Simulation summary

[r²SCAN+rVV10] Pd2O(SO4) in P2/m: atomic volume = 12.4 Å3/atom
[r²SCAN+U] Cr2SiO4 (chromium(II) orthosilicate) in P42/mcm: atomic volume = 11.9 Å3/atom [measured: Cr2SiO4 (Fddd): volume = 10.89 Å³/atom (diffraction)]
[r²SCAN+rVV10] Cu3P (copper(I) phosphide) in I-4: atomic volume = 12.3 Å3/atom [measured: Cu3P (P63cm): volume = 12.61 Å³/atom (diffraction)]
[HSE06] strontium copper oxide (SrCuO2) in P42/mmc: computed E_g^dir = 3.09 eV, mass density = 5.56 g/cm^3, decomposition energy (negative if stable) = 62 meV atom⁻¹ [measured: SrCuO2 (Cmcm): optical gap = 1.42 eV (roughly, for light polarised along the Cu–O chains, at 300 K, by optical absorption and photoreflectance, on a single crystal), density = 5.32 g/cm³ (single crystal, X-ray density)]
[r²SCAN+U] Ca3Mn2Si4O14 in C2/c: G = 39 GPa, Young's modulus of elasticity = 102 GPa
[PBEsol] Mg2Pd2H in Cmce: incompressibility = 101 GPa
[r²SCAN+rVV10] Ge2Se5 in P21/c: atomic volume = 29.1 Å3/atom
[r²SCAN+rVV10] nickel manganese telluride (NiMnTe3) in R-3: atomic volume = 23.1 Å3/atom
[r2SCAN] palladium phosphide (Pd15P2) in R-3: atomic volume = 14.9 Å3/atom [measured: volume = 14.65 Å³/atom (diffraction)]
[r2SCAN] barium carbide (BaC) in C2/m, spin-unpolarized: computed bandgap energy = 0.00 eV
[r²SCAN+rVV10] Be2C in Fm-3m: heat of formation = -0.28 eV atom⁻¹ [measured: formation enthalpy = -117.2 kJ/mol, or -0.4049 eV/atom (298 K)]
[r2SCAN] Li3B4O6N in R3: computed bandgap energy = 7.71 eV